Computed values

| compound | symmetry | theory | phonon-corrected volume V at room temperature from the r2SCAN meta-GGA [Å^3/atom] | measured |
|---|---|---|---|---|
| TaZrN | P4/nmm, No. 129 | r2SCAN, at 300 K with vibrations | 14.56 | - |
| NbHfO4 | I41md, No. 109 | r2SCAN, at 300 K with vibrations | 12.34 | - |
| TaInSr2O6 | P21/c, No. 14 | r2SCAN, at 300 K with vibrations | 13.57 | volume 13.35 Å³/atom (diffraction) |
| cubic Laves phase Ni2Ca | - | r2SCAN, at 300 K with vibrations | 15.26 | - |
| Ti2ZrN | Cmmm, No. 65 | r2SCAN, at 300 K with vibrations | 15.25 | - |
| B1 tantalum carbide | - | r2SCAN, at 300 K with vibrations | 11.20 | volume 11.04 Å³/atom (diffraction) |
| InSiS3 | P-31m | r2SCAN+rVV10, at 300 K with vibrations | 22.12 | - |
| FeSi4P4 | P1 | r2SCAN, at 300 K with vibrations | 16.04 | - |
| ZrO2 | P42/nmc | r2SCAN, at 300 K with vibrations | 11.45 | volume 11.16 Å³/atom (diffraction) |
| Hf3MgN4 | Pm-3m, No. 221 | r2SCAN, at 300 K with vibrations | 11.39 | - |
| Ga2ZnSiAs4 | I-42m, No. 121 | r2SCAN+rVV10, at 300 K with vibrations | 22.03 | - |
| ScPtAl | Pnma | r2SCAN, at 300 K with vibrations | 17.64 | - |
| aluminium fluoride (AlF3) | Cmcm, No. 63 | r2SCAN, at 300 K with vibrations | 12.42 | volume 12.36 Å³/atom (diffraction) |
| InNa3O3 | P21/c, No. 14 | r2SCAN, at 300 K with vibrations | 15.29 | - |
| Zr5C3N2 | R-3m, No. 166 | r2SCAN, at 300 K with vibrations | 12.80 | - |
| AuPb2I7 | P-1, No. 2 | r2SCAN+rVV10, at 300 K with vibrations | 39.35 | - |
| Zr5N6 | C2/m | r2SCAN, at 300 K with vibrations | 13.02 | - |
| L12 In3Y | - | r2SCAN+rVV10, at 300 K with vibrations | 24.52 | volume 24.33 Å³/atom (diffraction) |
| magnesium niobate (MgNb2O6) | Pbcn, No. 60 | r2SCAN, at 300 K with vibrations | 11.47 | volume 11.31 Å³/atom (diffraction) |
| scheelite zirconium germanate | - | r2SCAN, at 300 K with vibrations | 10.57 | volume 10.41 Å³/atom (diffraction) |
| ZrSi2-type hafnium digermanide | - | r2SCAN, at 300 K with vibrations | 17.98 | volume 18.03 Å³/atom (diffraction) |
| RuSrO4 | I41/a, No. 88 | r2SCAN, at 300 K with vibrations | 14.75 | - |
| molybdenum nickel boride (Mo2NiB2) | Immm, No. 71 | r2SCAN, at 300 K with vibrations | 10.30 | volume 10.23 Å³/atom (diffraction) |
| BiY5Te5 | C2/m, No. 12 | r2SCAN+rVV10, at 300 K with vibrations | 31.97 | - |
| X1-lanthanum oxyorthosilicate | - | r2SCAN, at 300 K with vibrations | 14.79 | - |
| IrHfGe | Pnma, No. 62 | r2SCAN, at 300 K with vibrations | 16.58 | - |
| SrAu2F8 | I422 | r2SCAN, at 300 K with vibrations | 16.90 | - |
| Zr3YN4 | C2/m, No. 12 | r2SCAN, at 300 K with vibrations | 12.70 | - |
| Ti3ScN4 | R-3m, No. 166 | r2SCAN, at 300 K with vibrations | 9.99 | - |
| TiV2C2 | R-3m | r2SCAN, at 300 K with vibrations | 10.66 | - |
| Ga3Zn5Sr2 | P4mm, No. 99 | r2SCAN, at 300 K with vibrations | 20.48 | - |
| VTi2C3 | P-3m1, No. 164 | r2SCAN, at 300 K with vibrations | 9.79 | - |